DFT results

We ran revPBE on a Bi-for-Ni substitution in nickel oxide NiO in No. 166 (doped at 1 in 14, biaxially strained by -3% in the (0001) plane) (remark: doubtful: the moment doesn't fit the electron count, so bands are partly filled on this k-mesh) and found that its computed widest gap in the density of states around E_F is 0.432 eV and its computed energy gap between occupied and unoccupied states is 0.000 eV. When undoped NiO (R-3m) is measured, the band gap is 4.0 eV (powder, O K-edge x-ray emission and absorption).
When AgGaTe2 in I-42d is calculated with r²SCAN, the computed widest gap in the density of states around E_F is 0.717 eV and the computed energy gap between occupied and unoccupied states is 0.717 eV. Measurements on AgGaTe2 (I-42d) find a band gap of 1.32 eV (chalcopyrite, 300 K).
We ran PBE+D3 on a neutral missing Li atom (site 1 of 2) in lithium gallium aluminum oxide Li3GaAl2O6 in No. 12 (36-atom simulation cell) and found that its computed widest gap in the density of states around E_F is 5.102 eV and its computed energy gap between occupied and unoccupied states is 0.000 eV.
We ran HSEsol on an isolated sheet of WSSe and found that its computed widest gap in the density of states around E_F is 2.431 eV and its computed energy gap between occupied and unoccupied states is 2.431 eV.
When a neutral missing Ca atom (site 1 of 3) in rhombohedral alite (Ca3SiO5) (27-atom simulation cell) is calculated with r²SCAN, the computed widest gap in the density of states around E_F is 3.576 eV and the computed energy gap between occupied and unoccupied states is 0.442 eV.
When Cd2Zn2S3Se in No. 156 is calculated with vdW-DF-C09, the computed widest gap in the density of states around E_F is 1.265 eV and the computed energy gap between occupied and unoccupied states is 1.265 eV.
We ran HSE06@PBE on a F-for-O substitution in SnSiO4 in No. 82 (with 12.5% fluorine) (remark: doubtful) and found that its computed widest gap in the density of states around E_F is 1.692 eV.
We ran HSE06@PBE on the neutral O self-interstitial in Bi2O2Se in No. 139 (25-atom simulation cell) and found that its computed widest gap in the density of states around E_F is 1.081 eV and its computed energy gap between occupied and unoccupied states is 1.081 eV.
We ran BLYP on a neutral missing N atom (site 2 of 4) in Ge3N4 in No. 159 (28-atom simulation cell) and found that its computed widest gap in the density of states around E_F is 1.511 eV and its computed energy gap between occupied and unoccupied states is 0.000 eV.
We ran PBEsol on a Ge-for-In substitution (site 3 of 3) in indium aluminum oxide In3AlO6 in No. 146 (with 8.33% germanium) and found that its computed widest gap in the density of states around E_F is 1.611 eV and its computed energy gap between occupied and unoccupied states is 0.000 eV.
When SnSi6Ge7 in No. 146 is calculated with AM05, the computed widest gap in the density of states around E_F is 0.581 eV and the computed energy gap between occupied and unoccupied states is 0.581 eV.
We ran HSE06 on a N-for-As substitution in indium arsenide InAs in No. 156 (substitution level 1/18) and found that its computed widest gap in the density of states around E_F is 0.270 eV and its computed energy gap between occupied and unoccupied states is 0.270 eV. In the lab, undoped InAs (F-43m) shows a band gap of 0.36 eV.
When a C substitutional (site 3 of 3) in open-framework Si (Si24) (substitution level 1/36) is calculated with GFN1-xTB (tight binding), the computed widest gap in the density of states around E_F is 0.318 eV and the computed energy gap between occupied and unoccupied states is 0.318 eV. In experiments on undoped Si (Cmcm), the band gap is 1.29 eV (powder, optical absorption edge).
When a P-for-Ge substitution (site 6 of 6) in SnSi2Ge3 in No. 8 (substitution level 1/18) is calculated with r²SCAN+rVV10, the computed widest gap in the density of states around E_F is 0.292 eV and the computed energy gap between occupied and unoccupied states is 0.000 eV.
We ran PBEsol on neutral Ti on the Pb site (site 2 of 5) in lead hafnium titanium oxide Pb5HfTi4O15 in No. 8 (25-atom simulation cell) (remark: doubtful: the moment doesn't fit the electron count, so bands are partly filled on this k-mesh) and found that its computed widest gap in the density of states around E_F is 1.894 eV and its computed energy gap between occupied and unoccupied states is 0.000 eV.
We ran r²SCAN on a Sn-for-Al substitution (4-fold site) in scandium aluminum carbide ScAl3C3 in No. 194 (substitution level 1/24) and found that its computed widest gap in the density of states around E_F is 0.595 eV and its computed energy gap between occupied and unoccupied states is 0.000 eV.
When a neutral N vacancy in Cu3N in Pm-3m (32-atom cell) is calculated with LDA, the computed widest gap in the density of states around E_F is 0.388 eV and the computed energy gap between occupied and unoccupied states is 0.000 eV. In experiments on undoped Cu3N (Pm-3m), the band gap is 1.75 eV.
When a Ca-for-Rb substitution in RbCOF3 in No. 14 (with 12.5% calcium) is calculated with PBEsol+D3(BJ), the computed widest gap in the density of states around E_F is 5.929 eV and the computed energy gap between occupied and unoccupied states is 0.000 eV.
When a neutral missing O atom (site 4 of 4) in hafnium zirconium titanium oxide Hf2ZrTiO8 in No. 35 (24-atom simulation cell) is calculated with PBEsol, the computed widest gap in the density of states around E_F is 2.511 eV and the computed energy gap between occupied and unoccupied states is 0.059 eV.
We ran LAK on In substituting for Si (site 2 of 2) in Ge3Si3N8 in C2 (1 in 6) and found that its computed widest gap in the density of states around E_F is 2.777 eV and its computed energy gap between occupied and unoccupied states is 0.294 eV.
We ran GFN1-xTB (tight binding) on neutral O at an interstitial site in 6H-SiC in No. 186 (48-atom simulation cell) and found that its computed widest gap in the density of states around E_F is 2.039 eV and its computed energy gap between occupied and unoccupied states is 2.039 eV. Experimentally, undoped SiC (6H, P63mc) has a band gap of 3.02 eV.
We ran HSEsol on a neutral K vacancy (site 2 of 2) in K2WO4 in C2/m (28-atom cell) and found that its computed widest gap in the density of states around E_F is 5.723 eV, its computed energy gap between occupied and unoccupied states is 0.046 eV, its M_tot per cell is 1 μB and its largest local spin magnetic moment μ_spin is 0.267 μB.
We ran r²SCAN on a neutral Si vacancy in sillimanite (Al2SiO5) in Pnma (32-atom cell) and found that its computed widest gap in the density of states around E_F is 3.664 eV and its computed energy gap between occupied and unoccupied states is 1.133 eV. As measured, undoped Al2SiO5 (Pnma) has a band gap of 9.1 eV (single crystal, XPS valence edge plus core-level electron energy loss onset).
When a N-for-C substitution in Si2CO6 in No. 5 (substitution level 1/6) is calculated with PBE, the computed widest gap in the density of states around E_F is 2.107 eV and the computed energy gap between occupied and unoccupied states is 1.060 eV.
When CdHgZnS3 in P3m1 is calculated with HSE06, the computed widest gap in the density of states around E_F is 1.470 eV and the computed energy gap between occupied and unoccupied states is 1.470 eV.
We ran r²SCAN on N substituting for C (site 1 of 6) in SnSi5C6 in P3m1 (16.7% N) and found that its computed widest gap in the density of states around E_F is 0.887 eV and its computed energy gap between occupied and unoccupied states is 0.000 eV.
We ran HSEsol on a neutral Ti-on-Pt antisite in half-Heusler TiPtGe in F-43m (48-atom cell) and found that its computed widest gap in the density of states around E_F is 0.358 eV, its computed energy gap between occupied and unoccupied states is 0.000 eV, its M_tot per cell is 4 μB and its largest local spin magnetic moment μ_spin is 1.107 μB.
We ran RPBE on a Sn-for-As substitution in Sr3As2O8 in No. 166 (substitution level 1/4) and found that its computed widest gap in the density of states around E_F is 3.318 eV and its computed energy gap between occupied and unoccupied states is 0.000 eV.
We ran HSEsol on a F-for-O substitution in periclase (MgO) (substitution level 1/16) (remark: doubtful: the moment doesn't fit the electron count, so bands are partly filled on this k-mesh) and found that its computed widest gap in the density of states around E_F is 5.367 eV, its computed energy gap between occupied and unoccupied states is 0.000 eV, its M_tot per cell is 0.750 μB and its largest local spin magnetic moment μ_spin is 0.017 μB. Experiment gives undoped MgO (rocksalt, Fm-3m) a band gap of 7.67 eV (direct).
We ran HSE06@PBE on PbC2O4 in No. 2 and found that its computed widest gap in the density of states around E_F is 4.102 eV and its computed energy gap between occupied and unoccupied states is 4.102 eV.
We ran HSE06 on quartz (SiO2) in No. 154 and found that its computed widest gap in the density of states around E_F is 7.671 eV and its computed energy gap between occupied and unoccupied states is 7.671 eV. Measurements on it find a band gap of 9.0 eV (quartz, approximate).
We ran PBE+D3(BJ) on Rb3KH2F2 in I4/mmm and found that its computed widest gap in the density of states around E_F is 3.478 eV and its computed energy gap between occupied and unoccupied states is 3.478 eV.